Within r2SCAN, rhombohedral SrSnF6 (space group R-3) is found to have a volume of 13.2 Å³ per atom.
Within r2SCAN, cubic VCoAs (space group F-43m) is found to have a volume of 13.9 Å³ per atom.
monoclinic V3O7 (space group P21/c) was studied in r2SCAN+D4, where its volume equals 15.2 Å³ per atom.
rhombohedral SiO2 (space group R-3c) was studied in r2SCAN, where its volume equals 10.5 Å³ per atom. In the lab, SiO2 (P3221) shows a volume of 12.55 Å³/atom (diffraction).
Within r2SCAN+rVV10, Pt12AlSn8Sb3Te12 (space group P1) is found to have a volume of 23.0 Å³ per atom.
Within r2SCAN, Sr3LuScO6 (space group C2) is found to have a volume of 15.6 Å³ per atom.
CsPb26HSe26 (space group Fm-3m) was studied in r2SCAN, where its volume equals 29.6 Å³ per atom.
Within r2SCAN, Pb2Sc4TiO12 (space group P-1) is found to have a volume of 11.8 Å³ per atom.
triclinic Ni11V8O32 (space group P-1) was studied in r2SCAN+U, where its volume equals 10.8 Å³ per atom.
Within r2SCAN+rVV10, tetragonal GdCuHg22Cd8S32 (space group P-42m) is found to have a volume of 25.3 Å³ per atom.
Within r2SCAN, hexagonal Hf3TaWSi3N (space group P6322) is found to have a volume of 15.0 Å³ per atom.
monoclinic CuMgBeAlS4 (space group Pc) was studied in r2SCANh, where its volume equals 18.3 Å³ per atom.
monoclinic Y2Th4SnSe12 (space group Pm) was studied in r2SCAN+rVV10, where its volume equals 25.6 Å³ per atom.
orthorhombic RbCu2NbSe2S2 (space group Ama2) was studied in HSE06, where its volume equals 26.4 Å³ per atom.
triclinic Lu3TaO7 (space group P-1) was studied in r2SCAN, where its volume equals 12.4 Å³ per atom.
NaSiBO4 (space group P1) was studied in r2SCAN, where its volume equals 10.2 Å³ per atom. Measurements on NaSiBO4 (P63) find a volume of 10.25 Å³/atom (diffraction).